{"compound": "RhSi31B16P16", "space_group": "C2", "method": "r²SCAN", "V/N [Å3/atom]": 15.2}
{"compound": "TbPt7Ge2 (terbium platinum germanide)", "space_group": "I4/mmm", "method": "r²SCAN", "V/N [Å3/atom]": 16.9}
{"compound": "intermetallic CsAg", "space_group": "R-3m", "method": "r²SCAN", "V/N [Å3/atom]": 53.1}
{"compound": "Pr4UN5", "space_group": "I4/m", "method": "r²SCAN+rVV10", "V/N [Å3/atom]": 16.7}
{"compound": "Zr2Se2S", "space_group": "C2/m", "method": "r²SCAN+rVV10", "V/N [Å3/atom]": 21.9}
{"compound": "ZrNb3Si4 (zirconium niobium silicide)", "space_group": "Pm-3m", "system": "non-spin-polarized", "method": "r²SCAN", "V/N [Å3/atom]": 17.6}
{"compound": "CeNi2Al3", "space_group": "P6/mmm", "method": "r²SCAN", "V/N [Å3/atom]": 16.1}
{"compound": "pyrochlore Zr2Lu2O7", "method": "HSE06", "V/N [Å3/atom]": 12.8}
{"compound": "PaPt8", "space_group": "I4/mmm", "method": "r²SCAN", "V/N [Å3/atom]": 16.5}
{"compound": "Pd31FeLa16B32C16", "space_group": "I-42m", "method": "r²SCAN", "V/N [Å3/atom]": 13.4}
{"compound": "monoclinic NbTe2", "space_group": "C2/m", "method": "r²SCAN", "V/N [Å3/atom]": 27.7, "expt.": "volume 26.20 Å³/atom (diffraction)"}
{"compound": "vivianite-type Ni3(PO4)2·8H2O", "method": "r²SCAN+U+rVV10", "V/N [Å3/atom]": 7.7, "expt.": "volume 7.99 Å³/atom (298 K, diffraction)"}
{"compound": "SnO (tin oxide)", "space_group": "Cmce", "method": "optB86b-vdW", "V/N [Å3/atom]": 17.8, "expt.": "SnO (P4/nmm): volume 17.48 Å³/atom (diffraction)"}
{"compound": "HgGa4P4Se", "space_group": "R3m", "method": "r²SCAN", "V/N [Å3/atom]": 21.7}
{"compound": "Sr4Ca11ZnO16 (strontium calcium zinc oxide)", "space_group": "I4/mmm", "method": "r²SCAN0", "V/N [Å3/atom]": 14.3}
{"compound": "SrCrF4 (strontium chromium fluoride)", "space_group": "I4/mcm", "method": "HSE06", "V/N [Å3/atom]": 14.8, "expt.": "volume 14.64 Å³/atom (diffraction)"}
{"compound": "LaDyO3 (lanthanum dysprosium oxide)", "space_group": "Pnma", "method": "r²SCAN", "V/N [Å3/atom]": 15.3}
{"compound": "MgCd24Be7Se32 (magnesium cadmium beryllium selenide)", "space_group": "P-43m", "method": "r²SCAN+rVV10", "V/N [Å3/atom]": 25.4}
{"compound": "Sc3ZnO (scandium zinc oxide)", "space_group": "Pm-3m", "method": "r²SCAN+rVV10", "V/N [Å3/atom]": 16.3}
{"compound": "MgHgCd2Se4", "space_group": "I-42m", "method": "r²SCAN+rVV10", "V/N [Å3/atom]": 27.9}
{"compound": "CaBiO2Cl", "space_group": "P21/m", "method": "r²SCAN", "V/N [Å3/atom]": 19.8}
{"compound": "CaTiAs2 (calcium titanium arsenide)", "space_group": "R-3m", "method": "r²SCAN", "V/N [Å3/atom]": 21.1}
{"compound": "beta-Ni2As2O7", "space_group": "C2/m", "method": "r²SCAN+U", "V/N [Å3/atom]": 11.6, "expt.": "Ni2As2O7 (P1): volume 11.44 Å³/atom (295 K, diffraction)"}
{"compound": "rhombohedral FeBiO3", "method": "HSE06", "V/N [Å3/atom]": 12.6, "expt.": "volume 12.36 Å³/atom (296 K, diffraction)"}